Simulation summary

Formula & Symmetry & System & measured & Functional & Remark & Result \\
\hline
antimony(III) telluride (Sb2Te3) & - & 2D sheet, -1.6% uniaxial strain along the shortest lattice vector & - & PBEsol & - & VBM depth below vacuum 4.90 eV \\
hexagonal lanthana & - & under biaxial strain of +3% in the (0001) plane, other dimensions fixed & unstrained La2O3 (P-3m1): band gap 5.5 eV (optical edge) & HSE06 & - & calculated bandgap energy 5.01 eV \\
CGePbSi & #156 & - & - & PET-OMAD-S (machine-learned potential) & - & volume per atom 19.7 Å3/atom \\
lithium metathioborate (LiBS2) & #122 & - & - & PBE & without LO-TO splitting & highest phonon wavenumber at q = 0 (without LO–TO splitting) 670 cm-1 \\
CoFe2Ni4Pd & #47 & ε_[010] = -2.25%, uniaxial & - & PBEsol & - & cell length a 3.556 Å; cell length b 3.524 Å; c 7.107 Å; mass density 9.544 g cm⁻³; average nearest-neighbor distance 2.471 Å; shortest bond length from Ni to its first coordination sphere 2.457 Å \\
AlAs4Ga6N3 & #160 & - & - & PET-OMat-S (machine-learned potential) & without LO-TO splitting & highest phonon wavenumber at q = 0 (without LO–TO splitting) 591 cm-1 \\
α-germanium telluride & #160 & - & GeTe (Fm-3m): volume 27.16 Å³/atom (diffraction) & PBE & - & volume per atom 28.1 Å3/atom \\
AgCuNi4Sn2 & #166 & - & - & PBE & - & E_f -0.09 eV/atom \\
TaPtSe4 & P2/m & - & - & r2SCAN & doubtful: it includes the strain energy of another functional's geometry & E_f -0.57 eV/atom \\
PbMgSSe & Pmm2 & - & - & PBEsol & doubtful & hole effective mass m_h* harmonically averaged over directions 0.504 mₑ \\
bromide of Millon's base (Hg2NBr) & #160 & under 2 GPa & - & PET-OMat-S+D3(BJ) (machine-learned potential) & - & lowest zone-center optical phonon frequency (negative if imaginary) 19.21 cm-1 \\
Au2PdSn & #225 & - & - & MACE-MPA-0 (machine-learned potential) & without LO-TO splitting & highest phonon wavenumber at q = 0 (without LO–TO splitting) 120 cm-1 \\
AlHSiSr & #156 & - & band gap 0.63 eV (powder, optical absorption) & LDA & - & calculated bandgap energy 0.52 eV \\
MgZn4O5 & R3m & +1.5% biaxial strain in the (0001) plane & - & PBE & - & electron band mass 0.17 mₑ \\
HfO6SnZr & #156 & - & - & MACE-MPA-0 (machine-learned potential) & - & stiffness matrix element C44 167.1 GPa \\
Ag12SbSn3 & #25 & ε_[001] = -0.8%, uniaxial & - & PBEsol & - & DOS near E_F (about ±0.4 eV) 0.258 states/eV per atom; energy difference ΔE with respect to the unstrained lattice 0.273 meV per atom; uniaxial stress (+ tensile, − compressive) -0.587 GPa \\
Pt4S3Se5 & #156 & - & - & r2SCAN+D3(BJ) & - & volume per atom 20.2 Å3/atom \\
Al2BiO6Ti & #123 & - & - & LDA & - & E_f -2.54 eV/atom \\
MoO6W & #63 & Cmcm-ordered, unlike-pair fraction 100% & - & PET-OMAD-S (machine-learned potential) & - & volume per atom 14.0 Å3/atom \\
In3PSb2 & #139 & under 1 GPa & - & PBE & - & volume per atom 26.1 Å3/atom \\
As8OsRu3 & #12 & - & - & PBE & - & hole effective mass m_h* harmonically averaged over directions 0.308 mₑ \\
BN & - & sheet & - & GFN1-xTB (tight binding) & - & mean 2D Young's modulus 261.4 N/m \\
cubic strontium fluoride & - & - & volume 16.26 Å³/atom (diffraction) & r2SCAN & - & volume per atom 16.2 Å3/atom \\
zinc-blende tin carbide & - & - & - & RPBE & - & volume per atom 17.1 Å3/atom \\
Ba2F2Ni2OS2 & #139 & - & - & RPBE & - & DOS near E_F (about ±0.2 eV) 0.542 states/eV per atom; spin polarization ratio near the Fermi energy 28.73 %; maximum spin magnetic moment on a single atom 0.802 μ_B \\
C6Ta4TiW & #12 & -2.4% isotropic strain within the (100) plane & - & r2SCAN & - & cell length a 5.497 Å; cell length b 9.170 Å; c 5.295 Å; mass density 13.51 g cm⁻³; average nearest-neighbor distance 2.178 Å; shortest bond length from W to its first coordination sphere 2.190 Å \\
Co5Pd & #164 & - & - & PBEsol & - & E_f 0.06 eV/atom \\
scandium tantalate (ScTaO4) & #115 & - & - & r2SCAN & doubtful: it includes the strain energy of another functional's geometry & E_f -3.36 eV/atom \\
ZB indium arsenide & - & -4.5% isotropic strain within the (001) plane & unstrained InAs (F-43m): highest zone-centre phonon 217 cm⁻¹ (at room temperature, by Raman scattering) & RPBE & without LO-TO splitting & highest phonon wavenumber at q = 0 (without LO–TO splitting) 206 cm-1 \\
Bi2In2Se3Te3 & #8 & - & - & PBEsol+D3(BJ) & doubtful: it includes the strain energy of another functional's geometry & E_f -0.20 eV/atom \\
GeSi & #51 & - & - & PBEsol & - & maximum first-shell Si–neighbour separation r_max 2.407 Å \\
BaCuO3Sr & #44 & - & - & SevenNet-l3i5 (machine-learned potential) & - & volume per atom 16.3 Å3/atom \\